DFT results

NbRh2 [P6_3/mmc] (same cell size and shape as NbCo2) was studied in r²SCAN, where its average DOS within approximately ±0.4 eV of the Fermi level equals 1.005 states/eV per atom. Within r²SCAN, KSrAs [P4/nmm] is found to have a calculated Eg (direct) of 1.432 eV. GaPu [I4/mmm] was studied in r²SCAN, where its magnetic moment equals 2.76 μB per atom. Within DFT-LDA, carbon disulphide [P4_2/mnm] (at p = 0.5 GPa) (remark: without LO-TO splitting) is found to have a highest phonon wavenumber at q = 0 (without LO–TO splitting) of 1526 cm-1. In the lab, CS2 (Cmce) at ambient pressure shows a highest zone-centre phonon of 1530 cm⁻¹ (ATR infrared). Within GGA-PBEsol, BaO6SrZr2 [R3m] (remark: doubtful) is found to have a hole conductivity effective mass (directional harmonic mean) of 1.322 mₑ. Hf5Ga2C3 [R-3m] was studied in GGA-PBEsol, where its ΔHf equals -0.89 eV atom⁻¹. Within AK13, ordered Hf0.5Zr0.5S3 [Pm] is found to have an energy at which optical absorption first reaches 10 per micrometre of 3.548 eV, a reflectance at 589 nm of 24.05 %, a n(589 nm) of 2.924, an imaginary part of the refractive index at 589 nm of 0.038, a n(193 nm) of 2.168 and an imaginary part of the refractive index at 193 nm of 1.981. ScBi2Se4 [R-3m] was studied in BEEF-vdW, where its calculated energy gap equals 0.00 eV. AsBGaP [R3m] (biaxially strained by +2.4% in the (0001) plane, cell otherwise fixed) was studied in BEEF-vdW, where its lowest q = 0 optical phonon frequency ν_opt (minus sign if imaginary) equals 100.3 cm-1. Within r²SCAN, Ge4PbSn7 [P3m1] is found to have an average DOS within approximately ±0.4 eV of the Fermi level of 0.085 states/eV per atom. Within GGA-PBEsol, Ni2Pt5RuTi2 [P4/mmm] is found to have a bulk modulus B of 250 GPa. Within GGA-PBEsol, Co2B [I4/mcm] (spins ferromagnetic) is found to have an atomic volume of 8.4 Å3/atom. In the lab, Co2B (I4/mcm) shows a volume of 8.85 Å³/atom (diffraction). Within HSE, BrCrI2 [Cmcm] (remark: not the ground state; doubtful) is found to have a hole conductivity effective mass (directional harmonic mean) of 1.399 mₑ. Within HSE, InPb2 [I4/mmm] (remark: without LO-TO splitting) is found to have a highest phonon wavenumber at q = 0 (without LO–TO splitting) of 88 cm-1. Within rVV10, C10H10Cl2ZnN6O2 [P-1] is found to have a ΔHf of -0.34 eV atom⁻¹. Within SOGGA, BaHg2Sb2Sr [P-3m1] (at p = 4 GPa) is found to have an atomic volume of 27.3 Å3/atom. Within r2SCAN+rVV10, As3B5In3N5 [P3m1] is found to have a ΔHf of 0.38 eV atom⁻¹. Within mBJ, scheelite strontium tungstate is found to have a hole conductivity effective mass (directional harmonic mean) of 3.193 mₑ. Fe5Ge [P-3m1] was studied in GGA-PBEsol, where its atomic volume equals 11.1 Å3/atom. Au3Bi3Te5Se [Cm] was studied in HISS (remark: doubtful: the cells may differ in a second way, such as a distortion that only some of them made, so their differences needn't come from the stated change), where its calculated Eg (direct) equals 1.142 eV. AlGaS2Se [Cmc21] was studied in mTASK, where its hole conductivity effective mass (directional harmonic mean) equals 1.044 mₑ. Within r²SCAN, Ag2CuAlSe4 [I-4] is found to have an atomic volume of 23.7 Å3/atom. Within revTPSS, ScLi4Sn [F-43m] is found to have a calculated energy gap of 0.00 eV. Within AM05, La4Ru4AlGa [C2] is found to have an average DOS within approximately ±0.2 eV of the Fermi level of 0.516 states/eV per atom. Within r²SCAN, Au2MgS2Se2Si [C2] (remark: without LO-TO splitting) is found to have a highest phonon wavenumber at q = 0 (without LO–TO splitting) of 489 cm-1. C16H22N2O4S [P1] was studied in optB88-vdW, where its calculated energy gap equals 1.86 eV. GaPRb [C2/m] was studied in DFT-LDA, where its ΔHf equals -0.48 eV atom⁻¹. Within SOGGA, Ag2CdGeSe3Te [Cm] (uniaxial strain ∥ [100]: -0.5%) is found to have an atomic volume of 26.6 Å3/atom. Al3PAs2 [I-4m2] was studied in r2SCAN+D3(BJ), where its ΔHf equals -0.64 eV atom⁻¹. Within PET-MAD-S 1.6 (machine-learned potential), AuCaLaSSe2 [Cmcm] is found to have a lowest q = 0 optical phonon frequency ν_opt (minus sign if imaginary) of -43.80 cm-1. Ag2CaPbSSe3 [P1] was studied in MACE-MPA-0 (machine-learned potential) (remark: without LO-TO splitting), where its highest phonon wavenumber at q = 0 (without LO–TO splitting) equals 263 cm-1. Within r2SCAN+D3(BJ), BiF6Mg [C2/m] is found to have a mass density of 5.364 g/cm^3, a ⟨dNN⟩ of 1.999 Å, an a of 5.241 Å, a lattice parameter b of 8.133 Å, a c-axis lattice parameter of 5.164 Å and a conventional unit cell angle β of 102.4 degrees.